formula  space group  case  method  result  expt.
F8 Fe2 Mn3 O2  Pnnm  -  r2SCAN+U  volume 12.2 Å³/atom  -
Ag1 Mg1 Sc1  P-62m  -  PBE  volume 21.1 Å³/atom  -
Cu1 Lu2 P1 S2  C2/m  -  r2SCAN  density 6.96 g/cm3; energy relative to the most stable decomposition products -2 meV per atom; cohesive energy 5.36 eV/atom  -
Bi1 I2 Na1 S1  Cmcm  -  r2SCAN  net magnetization 0.00 μB per atom  -
A15 Ti3Hg  -  -  PBE  volume 17.5 Å³/atom  volume 17.44 Å³/atom (diffraction)
Cd1 Hg1 Pb2 Sr4  P4/mmm  -  r2SCAN  net magnetization 0.00 μB per atom  -
Nb1 Sn2  Fddd  -  PBE  G-modulus 48 GPa; Young's modulus E 123 GPa  -
Bi1 Ca1 Ni1  Pnma  non-spin-polarized  r2SCAN  volume 22.0 Å³/atom  -
Cl3 Ga1  C2/m  -  HSE06  computed VBM–CBM gap 5.64 eV  -
C1 Li2 N2  I4/mmm  -  HSE06  computed VBM–CBM gap 4.87 eV  -
Cl1 Mg1 O2 Sb1  P21/c  non-spin-polarized  r2SCAN  enthalpy of formation -1.96 eV/atom  -
Cu3 O6 Ti2  C2/m  -  r2SCAN  volume 12.1 Å³/atom  -
Ga1 Ir2 Zr1  P63/mmc  -  PBE  enthalpy of formation -0.68 eV/atom  -
Ti7 W1  P-1  -  r2SCAN  enthalpy of formation 0.06 eV/atom  -
Mn1 O4 Sn1  I41md  -  r2SCAN+rVV10  enthalpy of formation -1.95 eV/atom  -
Fe1 S4 V2  C2/m  -  r2SCAN  net magnetization 0.00 μB per atom  -
Ag1 Fe2 O8 Sr3  Pmm2  -  r2SCAN  volume 12.6 Å³/atom  -
Ga3 Li2 Mn1 Ni4  R3m  -  r2SCAN  G-modulus 63 GPa; Young's modulus E 161 GPa  -
Cu1 F7 Li1 V1  C2  element: Li  r2SCAN+U  average Li binding energy 5.54 eV/atom; V_avg for 100% Li extraction 5.54 V; ΔV/V0 on Li insertion (V0 = volume of the Li-free host) 2.3 %; decomposition energy after full lithium extraction (negative if stable) 107 meV per atom; voltage averaged over the extraction of all lithium 5.54 V  -
Mn1 O3 Tc1  R32  -  r2SCAN+U fit to orders, Monte Carlo  T_N from exchange constants fitted to spin-configuration energies 435 K  -
Li2AlMoO4  P2/c  -  HSE06  density 4.95 g/cm3  -
Ba1 F1 Na1 Te1  P4/nmm  -  G₀W₀@r2SCAN, before the exciton  one-shot GW bandgap before subtracting the exciton binding energy 4.48 eV  -
Ruddlesden-Popper K3Zn2F7  -  -  r2SCAN+rVV10, quasi-harmonic to first order  average linear CTE at 300 K (r2SCAN) 18.3 ppm/K; r2SCAN Grüneisen parameter γ at 300 K 1.34; r2SCAN thermal pressure coefficient at 300 K 3.50 MPa/K  -
Ag4PbHgO4  C2  -  r2SCAN+rVV10  G-modulus 13 GPa; Young's modulus E 36 GPa  -